Within HSE06@PBE, SnZr3SSe7 (P3m1) is found to have a calculated smallest direct gap of 1.719 eV.
AuAgSn3 (C2) (+1.2% shear strain between [001] and [010]) was studied in WC, where its density of electronic states g(E) within roughly 0.2 eV on either side of the Fermi level equals 0.378 states/eV per atom, its E_strained − E_unstrained equals 0.145 meV per atom and its shear stress σ_s equals 0.180 GPa.
Ti2MoWCN (Imm2, no. 44) (ε_biax = +1.5% in the (001) plane) was studied in DFT (PBE), where its atomic volume equals 12.8 Å³/atom.
Al (Fm-3m) was studied in DFT (PBE), where its density of electronic states g(E) within roughly 0.2 eV on either side of the Fermi level equals 0.395 states/eV per atom, its Fermi-surface average of v_F equals 15.12 10⁵ m/s, its shear modulus (VRH average) equals 30.92 GPa, its E_Hill equals 81.94 GPa, its single-crystal elastic constant C11 equals 113.2 GPa and its single-crystal elastic constant C12 equals 60.32 GPa. Measurements on Al (Fm-3m) find a shear modulus of 27.2 GPa (A1 (fcc), polycrystal), a Young's modulus of 69 GPa (bulk), a C11 of 108.2 GPa (single crystal, 293 K, isothermal) and a C12 of 61 GPa (face-centred cubic, literature experiment).
Ti4NbN5 (C2/m, no. 12) (ε_biax = +1.5% in the (100) plane) was studied in PET-OMAD-S (machine-learned potential), where its atomic volume equals 9.7 Å³/atom.
Within r2SCAN meta-GGA, PtPd2IrSi4 (Pm, no. 6) (remark: doubtful: the k-mesh, or the interpolation on it, may be too coarse) is found to have a density of electronic states g(E) within roughly 0.2 eV on either side of the Fermi level of 0.235 states/eV per atom.
Sr2HfTaO6 (P4/mmm, no. 123) (applied [001]–[110] shear of +6.75%) was studied in PET-OMat-S (machine-learned potential), where its E_strained − E_unstrained equals 11.52 meV per atom and its shear stress σ_s equals 4.079 GPa.
TiV3O8 (P2/m, no. 10) (at 10 GPa) was studied in r2SCAN meta-GGA, where its atomic volume equals 9.6 Å³/atom.